DFT results

Q: What does PET-OMat-S (machine-learned potential) give for InMo (P4/nmm, #129)?
A: The atomic volume is 19.3 Å³ per atom.

Task: estimate the DFT-PBEsol result for CsMnC3N3 (Fm-3m) (-2.25% uniaxial strain along [111]).
Answer: atomic volume 15.4 Å³ per atom

Task: estimate the LAK result for CdTa2Mo (P4/mmm, #123).
Answer: atomic volume 18.9 Å³ per atom

Task: estimate the MACE-MPA-0 (machine-learned potential) result for Ru3Cu2Co2 (C2/m, #12).
Answer: atomic volume 12.6 Å³ per atom

Task: estimate the DFT-r2SCAN result for RhAgF6 (R-3, #148).
Answer: atomic volume 13.2 Å³ per atom

Task: estimate the DFT-PBEsol result for MgGa2SnN4 (Pmm2, #25).
Answer: atomic volume 12.1 Å³ per atom

Task: estimate the DFT-PBEsol result for Nb2CN (P-3m1, #164) (+0.75% equibiaxial strain in (10-10)).
Answer: atomic volume 10.8 Å³ per atom

In experiments on MnSe (P63mc), the volume is 24.70 Å³/atom (diffraction).
Q: What does DFT-PBEsol give for MnSe (P63/mmc) (remark: not the ground state)?
A: The atomic volume is 17.3 Å³ per atom.